Computed values

Crystal & Space group & System & Theory & Remark & Result & experiment \\
\hline
Ga$_{4}$B$_{4}$P$_{5}$TeSb$_{2}$ & P1, no. 1 & close dopant pair & DFT-PBEsol & doubtful: the reference from which the result counts may be unsound & pair interaction energy E$_{int}$ (negative values indicate attraction) 0.192 eV & - \\
PdFe$_{3}$CuNi$_{2}$ & P1, no. 1 & - & DFT-PBEsol & - & magnetic moment 1.36 μB/atom & - \\
Ba$_{2}$Bi$_{2}$LiAgS$_{2}$Se$_{4}$ & Amm2, no. 38 & - & SCAN & doubtful: it includes the strain energy of another functional's geometry & formation energy from the elements -1.16 eV/atom & - \\
CdHg2STe2 & Imm2 & (100) surface, 11.2 Å film & DFT (LDA) & - & valence band maximum below the vacuum level 5.25 eV & - \\
TiNbMoAl & P4mm & (110) surface, 6.9 Å film & DFT-PBEsol & - & electron work function 4.65 eV & - \\
Fr$_{2}$PdF$_{4}$ & P4/mmm, no. 123 & Cu-on-Pd substitution (Cu$_{Pd}$), site fraction 1/4 & r2SCAN+D3(BJ)-ATM & - & net spin magnetization integrated over the cell 1 μB; largest atomic spin magnetic moment 0.739 μB & - \\
NaGaAs & C2/m & (001) surface, 7.1 Å film & DFT-HSE06 & - & calculated min. direct gap 1.385 eV & - \\
RbCl2F & Cm & (010) surface, 11.5 Å film & DFT-HSE06 & - & calculated bandgap 4.35 eV & - \\
Ag2GeS3 & Cm & Pb substituting for Ag, 1 in 12 & DFT-HSE06 & doubtful: a missing or small moment may come from starting with too little spin, or none & calculated widest DOS gap near the Fermi level E$_{F}$ 1.034 eV; calculated E$_{gap}$ (HOMO-LUMO) 0.000 eV & Ag2GeS3 (Cmc21): optical gap = 2.04 eV (extrapolated as for an indirect gap, at an unstated temperature, by diffuse reflectance, on a polycrystalline sample) \\
SrZnSb$_{2}$ & P4/nmm, no. 129 & - & DFT-r2SCAN & - & a-axis lattice constant 4.399 Å; c lattice constant 11.58 Å & - \\
MgZr$_{6}$Sn & P-6m2, no. 187 & - & DFT-HSE06 & - & formation energy from the elements -0.20 eV/atom & - \\
Ta$_{4}$SbS$_{7}$ & C2/m, no. 12 & close dopant pair & MS1 & - & average DOS within approximately ±0.4 eV of the Fermi level 0.539 states/eV per atom & - \\
Al$_{7}$As$_{5}$Sb$_{2}$ & I-4m2, no. 119 & neutral O interstitial (O$_{i}$), 28-atom supercell, elemental reference states & DFT-PBEsol & - & defect formation energy -2.22 eV & - \\
Heusler MnFe$_{2}$Si & - & - & HISS & - & average DOS within approximately ±0.4 eV of the Fermi level 0.561 states/eV per atom; spin polarization near the Fermi level -53.98 %; largest atomic spin magnetic moment 3.142 μB & - \\
ZnCuMo$_{2}$O$_{8}$ & P-1, no. 2 & - & MS0 & - & calculated bandgap 1.26 eV & - \\
SrCaMo$_{2}$O$_{8}$ & I-4m2, no. 119 & neutral missing Mo atom (v$_{Mo}$) (site 2 of 2), 36-atom supercell, elemental reference states & DFT (LDA) & doubtful: it includes the strain energy of another functional's geometry & defect formation energy 16.57 eV & - \\